Calculated properties

Crystal	Method	Volume per atom [Å3/atom]	experimental value
Rh2O3(II)-type In2O3	DFT-LDA	12.2	In2O3 (R-3c): volume = 12.61 Å³/atom (diffraction)